{"formula": "strontium iron niobate", "sg": "Fm3̄m", "xc": "HSE06", "calculated band gap [eV]": 2.64, "measured": "band gap 2.06 eV (cubic double perovskite)"}
{"formula": "NiCu7", "sg": "I4/mmm", "xc": "MACE-MPA-0 (machine-learned potential)", "bulk modulus [GPa]": 137}
{"formula": "copper metavanadate", "sg": "Amm2", "xc": "PBEsol+SOC", "largest spin moment on one atom [μB]": 0.588, "largest orbital moment on one atom, in size [μB]": 0.117, "measured": "CuV2O6 (triclinic, P-1): ordered moment 0.72 μB (for Cu, 0 K, powder neutron diffraction with NMR extrapolation)"}
{"formula": "Mg₂Ir₃Ga", "sg": "R3̄m", "xc": "HSE06", "lowest optical phonon at the zone centre (negative if imaginary) [cm⁻¹]": -82.22}
{"formula": "fluorite-type neptunium dihydride", "case": "ε_biax = +2.4% in the (001) plane", "xc": "r2SCAN", "remark": "not the ground state; doubtful: the cells may be in different spin or electronic states, so their differences needn't come from the stated change", "energy relative to the unstrained cell [meV/atom]": -0.334, "mean in-plane stress, positive in tension [GPa]": 1.320}
{"formula": "Rb2AgHoF6", "sg": "I4/m", "xc": "HSE06", "calculated band gap [eV]": 4.82}
{"formula": "ordered Ni₃Si₀.₅Ge₀.₅", "sg": "P4/mmm", "case": "P4/mmm-type order, 67% pairs of dissimilar atoms", "xc": "r2SCAN", "volume [Å³/atom]": 10.7}
{"formula": "Pt2Se3", "sg": "Cmcm", "xc": "r²SCAN+rVV10", "energy of formation [eV/atom]": -0.24}
{"formula": "CrAl2S4", "sg": "P-1", "xc": "PBEsol", "net moment [μB/atom]": 0.00}
{"formula": "ZnAl2SiN4", "sg": "I-42m", "case": "on the lattice of ZnAl2GeN4", "xc": "PET-MAD-S 1.6 (machine-learned potential)", "shear modulus (Hill average) [GPa]": 124.4, "Young's modulus (Hill average) [GPa]": 298.7, "elastic constant C11 [GPa]": 267.4, "elastic constant C12 [GPa]": 113.4, "elastic constant C13 [GPa]": 115.4, "elastic constant C33 [GPa]": 271.9}
{"formula": "LiLa₂RuO₆", "sg": "C2/m", "xc": "M06", "calculated band gap [eV]": 3.03}
{"formula": "CoPtSi₂", "sg": "Pmc2₁", "xc": "PBEsol+DMFT", "largest lasting moment of a d shell in the paramagnet [μB]": 0.068, "largest instantaneous moment of a d shell [μB]": 1.314, "mass enhancement of the quasiparticles": 1.159}
{"formula": "Ag₂Bi₂ZrO₄Se₂", "sg": "I4/mmm", "xc": "BEEF-vdW", "volume [Å³/atom]": 17.4}
{"formula": "Ta₃W₃Mo₂", "sg": "Immm", "case": "+2.4% strain applied along the [001] axis", "xc": "HISS", "volume [Å³/atom]": 16.5}
{"formula": "ErAgTe₂", "sg": "P4̄2₁m", "xc": "PBEsol+U", "density of states within about 0.2 eV of the Fermi level [states/eV per atom]": 0.538, "spin polarisation near the Fermi level [%]": -92.99, "largest spin moment on one atom [μB]": 2.941}
{"formula": "SnGeTe₃", "sg": "P3̄1m", "case": "ε_biax = -1% in the (0001) plane", "xc": "HSE06", "density of states within about 0.2 eV of the Fermi level [states/eV per atom]": 0.296}
{"formula": "CmCl₃", "sg": "P6₃/m", "case": "strained +3.6% in shear between [112̄0] and [11̄00]", "xc": "r2SCAN", "net moment [μB/atom]": 1.75}
{"formula": "SbNO2F6", "sg": "Cmmm", "xc": "r²SCAN+D3(BJ)", "remark": "doubtful", "lattice constant a [Å]": 6.795, "lattice constant b [Å]": 6.843, "lattice constant c [Å]": 5.552, "mean distance to the nearest neighbour [Å]": 1.664, "measured": "a = 6.812, b = 7.352, c = 5.566 Å (150 K, X-ray diffraction, on the paper's own axes)"}
{"formula": "tin disulfide", "case": "two-dimensional (2D) nanosheet", "xc": "PBEsol", "electron affinity [eV]": 5.20}
{"formula": "hexagonal strontium nickelate", "sg": "P6₃/mmc", "case": "ε_biax = +1.6% in the (112̄0) plane", "xc": "HSE06", "lattice constant a [Å]": 5.439, "lattice constant c [Å]": 4.808, "density [g/cm³]": 5.303, "mean distance to the nearest neighbour [Å]": 2.018, "shortest distance from Ni to its first shell of neighbours [Å]": 1.854, "longest distance from Ni to its first shell of neighbours [Å]": 1.855, "measured": "unstrained SrNiO3 (P63/mmc): a = 5.355, c = 4.86 Å"}
{"formula": "MnZn13", "sg": "C2/m", "xc": "HSE06", "density of states within about 0.4 eV of the Fermi level [states/eV per atom]": 0.240, "spin polarisation near the Fermi level [%]": -17.52, "largest spin moment on one atom [μB]": 3.702}
{"formula": "C6H11NO2", "sg": "P-1", "case": "+1% uniaxial strain along [010]", "xc": "PET-MAD-S 1.6+D3(BJ) (machine-learned potential)", "energy relative to the unstrained cell [meV/atom]": -0.211}
{"formula": "InAlO3", "sg": "R3c", "xc": "PBEsol", "mean electron mass [m_e]": 0.28}
{"formula": "Cu₂HgSiSeTe₃", "sg": "Cm", "case": "Cm-type order, 50% pairs of dissimilar atoms", "xc": "r²SCAN-L", "remark": "doubtful: it includes the strain energy of another functional's geometry", "energy relative to the Cm order with 67% unlike pairs [meV/atom]": 75.22}
{"formula": "ordered W₀.₅Mo₀.₅Co", "sg": "P4/mmm", "xc": "rMS-RPBEl", "calculated band gap [eV]": 0.00}
{"formula": "rock salt thallium chloride", "sg": "Fm3̄m", "xc": "QSGW", "calculated smallest direct gap [eV]": 4.128, "measured": "TlCl (CsCl structure, Pm-3m): smallest direct gap 3.41 eV (4.2 K, X6+ to X6-)"}
{"formula": "ordered In₀.₅Ga₀.₅Se", "sg": "P4/mmm", "xc": "PET-OMat-S (machine-learned potential)", "remark": "without LO-TO splitting", "top optical phonon [cm-1]": 128}
{"formula": "FeCu3C6N6", "sg": "P-31m", "case": "-0.5% biaxial strain in the (11-20) plane", "xc": "PET-OMat-S (machine-learned potential)", "volume [Å³/atom]": 17.4}
{"formula": "BaAgSi₆", "sg": "P4/mmm", "case": "in the BaAgGa₆ lattice", "xc": "r2SCAN", "density of states within about 0.2 eV of the Fermi level [states/eV per atom]": 0.426}
{"formula": "RhNi₃Cu₄", "sg": "I4/mmm", "case": "external pressure of 15 GPa", "xc": "r2SCAN", "change in volume [%]": -6.340}
{"formula": "WAs", "sg": "I41md", "xc": "LDA (VWN)", "density of states within about 0.2 eV of the Fermi level [states/eV per atom]": 0.653, "mean Fermi velocity [10⁵ m/s]": 3.959}
{"formula": "cobalt monoboride", "sg": "I4₁/amd", "case": "ε_biax = +0.5% in the (001) plane", "xc": "PBEsol", "calculated band gap [eV]": 0.00, "measured": "unstrained CoB (Pnma): band gap 0 eV (a metal, no gap)"}